Sr2CoO3Cl (P4/nmm): calculated and measured properties

Volume. Measurements give 15.22 Å³/atom (diffraction). Calculations give 15.65 Å³/atom with DFT (r2SCAN) and 16.09 Å³/atom with DFT-PBE.